Computed values

Co₂SrSiGe [I4mm], on the lattice of SrRh2SiGe by TM -> density of states within about 0.2 eV of the Fermi level 0.607 states/eV per atom, spin polarisation near the Fermi level 25.45 %, largest spin moment on one atom 0.446 μB
C₅H₄N₂O₃Se₂ [P-1], at 3 GPa by PET-OMAD-S+D3(BJ) (machine-learned potential) -> volume 9.8 Å³/atom
Ag₂Mg₂Sr₃As₄ [P-3m1] by PBEsol -> energy of formation -0.87 eV/atom
Cu₂Ti₄W₂Ta [C2/m] by PBEsol (remark: without LO-TO splitting) -> top optical phonon 291 cm-1
Cs₆OSe₂ [P-3m1], at 0.5 GPa by mBEEF -> calculated smallest direct gap 2.518 eV
CoPd5 [P-6m2] by PBEsol -> net moment 0.61 μB/atom
C₄H₄O₂ [P-1], at 4 GPa by r²SCAN+D3(BJ) -> hole mass (harmonic mean over directions) 2.371 m_e
Ca2ScAgTe4 [P2/m] by r2SCAN -> bulk modulus 48 GPa
NbCo [Pmma] by PBEsol -> volume 13.7 Å³/atom
SnHf₄S₄Se₆ [P3m1], +1% uniaxial strain along [1-100] by r²SCAN+rVV10 -> mean transverse strain -0.207 %
Ag₄Hg [Immm] by r²SCAN+rVV10 -> calculated band gap 0.00 eV
FeSc₂C₂ [C2/m] by AM05 -> density of states within about 0.2 eV of the Fermi level 0.608 states/eV per atom, spin polarisation near the Fermi level 17.42 %, largest spin moment on one atom 0.597 μB
La2Ga2In2O [I4/mmm] by r2SCAN (remark: doubtful: the average over energy may be far from the value at the Fermi level itself, and can even change the other way) -> density of states within about 0.2 eV of the Fermi level 0.569 states/eV per atom
Ti2Se [P63/mmc] by r2SCAN -> density of states within about 0.2 eV of the Fermi level 0.658 states/eV per atom, shear modulus (Hill average) 66.64 GPa, Young's modulus (Hill average) 168.3 GPa, elastic constant C11 169.7 GPa, elastic constant C12 78.78 GPa, elastic constant C13 80.78 GPa
iron monostannide [P6/mmm] by MACE-MPA-0 (machine-learned potential) -> volume 17.9 Å³/atom; vs lab value: volume = 18.15 Å³/atom (diffraction)
NbPbSrNaO₆ [F-43m] by HSE06 -> mean electron mass 0.30 m_e
Cd₂BaCs₂Se₄ [C2/m] by SevenNet-0 (machine-learned potential) -> lowest optical phonon at the zone centre (negative if imaginary) 28.27 cm⁻¹
VCu₃Se₂Te₂ [R3m] by r2SCAN -> mean electron mass 1.66 m_e
CoFeMn₂C₄ [I-4] by r2SCAN -> density of states within about 0.2 eV of the Fermi level 0.671 states/eV per atom, spin polarisation near the Fermi level 1.85 %, largest spin moment on one atom 1.764 μB
ZnZrF6 [P-31c], on the lattice of ZnTiF6 by HSE06+BSE -> binding energy of the lowest direct exciton 1.991 eV, energy of the lowest bright exciton 6.381 eV, refractive index at 589 nm with excitons 1.607
InPd₄Au [Cmmm] by PBEsol -> density of states within about 0.2 eV of the Fermi level 0.463 states/eV per atom, shear modulus (Hill average) 51.12 GPa, Young's modulus (Hill average) 139.9 GPa, Poisson's ratio (Hill average) 0.369, longitudinal speed of sound in a polycrystal 4.345 km/s, transverse speed of sound in a polycrystal 1.982 km/s
Sc₄NO₃ [Pm-3m] by PBEsol -> density of states within about 0.2 eV of the Fermi level 0.328 states/eV per atom, shear modulus (Hill average) 134.7 GPa, Young's modulus (Hill average) 330.4 GPa, elastic constant C11 431.1 GPa, elastic constant C12 86.63 GPa, elastic constant C44 114.2 GPa
Fe₅ZrB₂ [Immm], spins ferromagnetic by r2SCAN -> volume 11.2 Å³/atom
AlB₄N₅ [I-4], -3% uniaxial strain along [001] by TASK -> mean electron mass 0.43 m_e